Simulation summary

1. trigonal Hf₃PtS₇Se (P3m1, trigonal): MACE-MPA-0+D3(BJ) (machine-learned potential) volume 20.9 Å³ per atom
2. delta-TaNi₃, -1% (001) biaxial strain: PET-OMAD-S (machine-learned potential) volume 11.8 Å³ per atom [observed: unstrained TaNi3 (Pmmn): volume = 12.22 Å³/atom (diffraction)]
3. cubic aluminum (Pm3̄n, cubic): TPSS volume 16.5 Å³ per atom [observed: Al (Fm-3m): volume = 16.41 Å³/atom (diffraction)]
4. trigonal silicon diselenide (P3̄m1, trigonal), uniaxial strain ε = -3% along [112̄0]: r²SCAN+D3(BJ) volume 21.1 Å³ per atom [observed: unstrained SiSe2 (Ibam): volume = 28.25 Å³/atom (diffraction)]
5. orthorhombic MgSc₂O₄ (Cmce, orthorhombic): HSE06 volume 11.5 Å³ per atom
6. KMgBiI6 (P312): r2SCAN volume 44.4 Å³ per atom
7. tetragonal TiAuIn₂ (P4/mmm, tetragonal): PBEsol volume 18.7 Å³ per atom
8. rhombohedral LiNi₅ (R32, rhombohedral): r2SCAN volume 10.5 Å³ per atom